DFT results

| Compound | Symmetry | Case | Functional | Result | measured |
|---|---|---|---|---|---|
| InGaSeTe | P6̄m2, No. 187 | - | PBE+D3(BJ) | a-axis length 4.051 Å; lattice parameter c 16.68 Å | - |
| elemental silver | - | - | PBE | a-axis length 4.147 Å | a = 4.08 Å |
| sodium tetraiodoaluminate | Pnma, No. 62 | - | r²SCAN | a-axis length 14.92 Å; unit-cell parameter b 8.219 Å; lattice parameter c 8.237 Å | a = 15.051, b = 8.13, c = 8.098 Å (diffraction, on the paper's own axes) |
| FeCoNi | - | (010) film, about 9 Å thick (on the ordered crystal's own axes) | PBEsol | a-axis length 2.439 Å; unit-cell parameter b 7.454 Å; mean nearest-neighbour distance 2.431 Å; vertical distance between the top and bottom atoms 6.992 Å | - |